Simulation summary

We ran r2SCAN on gold substituting for ruthenium in Ba2RuIrGa6 (Fm-3m) (1-in-4 replacement) and found that its average distance from the dopant site to its 6 nearest neighbors is 2.572 angstrom and its volume change per atom is -0.305 %.

When the (0001) facet of TiZn6 (R-3m) (13.8 Å thick layer) is calculated with HSE06, the computed bandgap energy is 0.00 eV.

When a neutral Pt vacancy (site 4 of 5) in WRhPt14 (P4/mmm) (32-atom cell) is calculated with r²SCAN+SOC, the DOS near EF (about ±0.4 eV) is 1.054 states/eV per atom.

We ran HSE12 on AgNCO (P21/m) and found that its CBM effective mass is 1.53 mₑ.

When the (100) surface of LaPdSb2 (P4/nmm) (4.5 Å film) is calculated with HISS+SOC (remark: doubtful: it includes the strain energy of another functional's geometry), the surface formation energy is 0.80 J/m².

When a sheet of CdSn5O6 (Pm) (2 layers) is calculated with rev-vdW-DF2, the cleavage energy Ecl is 0.48 J/m².

When the (10-10) facet of PtAl4Si (R-3m) (3.7 Å thick layer) is calculated with optB88-vdW (remark: doubtful: it includes the strain energy of another functional's geometry), the surface formation energy is 1.32 J/m².

We ran PBEsol on the (100) facet of LaPtGe3 (I4mm) (9.0 Å thick layer) and found that its E_vac − EF is 3.93 eV.

When the (10-10) facet of Mg3La3PdIn2 (P-62m) (6.6 Å thick layer) is calculated with r²SCAN+SOC (remark: doubtful: it includes the strain energy of another functional's geometry), the surface formation energy is 1.02 J/m².

When aluminum substituting for gallium (site 1 of 3) in InGa3As4 (Pm) (1-in-12 replacement) is calculated with PET-OMAD-S (machine-learned potential), the substitution energy is -0.24 eV.

We ran PBEsol on the (110) facet of NiAlGe (F-43m) (7.9 Å thick layer) (remark: doubtful) and found that its DOS near EF (about ±0.2 eV) is 0.612 states/eV per atom.

When the (100) facet of HfTiNb2Ge2 (I4mm) (5.7 Å thick layer) is calculated with PET-OMat-S (machine-learned potential), the surface formation energy is 2.02 J/m².

When the (110) facet of Y2TeSe (P4mm) (14.5 Å thick layer) is calculated with vdW-DF3-opt1, the DOS near EF (about ±0.2 eV) is 0.533 states/eV per atom.

When niobium substituting for scandium in full-Heusler ScNi2In (with 12.5% niobium) is calculated with AM05, the DOS near EF (about ±0.4 eV) is 0.695 states/eV per atom.

We ran HSE06 on potassium substituting for barium in Ba2In2O5 (C2/m) (with 25% potassium) and found that its unit-cell parameter a is 11.79 angstrom, its lattice parameter b is 4.306 angstrom, its c lattice constant is 6.375 angstrom, its average distance from the dopant site to its 7 nearest neighbors is 2.897 angstrom and its volume change per atom is -1.392 %.

We ran PBEsol on chlorine substituting for selenium in a sheet of PtSe2 (with 12.5% chlorine) and found that its E_vac − EF is 4.68 eV.

We ran PBEsol on LaAl2Sn2 (Fmmm) (remark: doubtful: the cell's symmetry or starting geometry may have kept it from a lower structure) and found that its unit-cell parameter a is 5.993 angstrom, its lattice parameter b is 5.990 angstrom and its c lattice constant is 13.60 angstrom.

We ran BEEF-vdW on a neutral vacancy on the aluminum sublattice (site 4 of 5) in InGaAl5P7 (R3m) (periodic cell with 42 atoms) and found that its maximum site-projected spin moment is 0.245 Bohr magnetons.

When neutral antisite sulfur on the selenium sublattice in Ga2SSe2 (I41md) (periodic cell with 50 atoms) is calculated with LDA, the computed largest spacing between adjacent energy levels near the Fermi level is 1.602 eV and the computed HOMO-LUMO gap is 1.602 eV.

We ran HSE06 on Ag substituting for Cd in CdGePAs (Cc) (12.5% Ag) and found that its computed largest spacing between adjacent energy levels near the Fermi level is 0.904 eV and its computed HOMO-LUMO gap is 0.000 eV.

When Mg6Pd8SbAs (P2/m) is calculated with r2SCAN, the average distance d_avg from Sb to the 8 nearest atoms is 2.773 angstrom and the average distance d_avg from As to the 8 nearest atoms is 2.715 angstrom.

We ran HSE06 on MgSc2In (P4/mmm) and found that its DOS near EF (about ±0.4 eV) is 0.579 states/eV per atom.

We ran PBEsol on YHf5N6 (C2/m) and found that its minimum optical phonon frequency ω_min at the Γ point (imaginary modes negative) is 106.5 cm⁻¹.

When zinc substituting for indium (site 2 of 3) in InGaN2 (Pm) (1-in-6 replacement) is calculated with HSE06, the computed largest spacing between adjacent energy levels near the Fermi level is 1.351 eV and the computed HOMO-LUMO gap is 0.000 eV. Experimentally, In0.5Ga0.5N (alloy, wurtzite, P63mc) has a band gap of 1.75 eV (film, 295 K, optical absorption).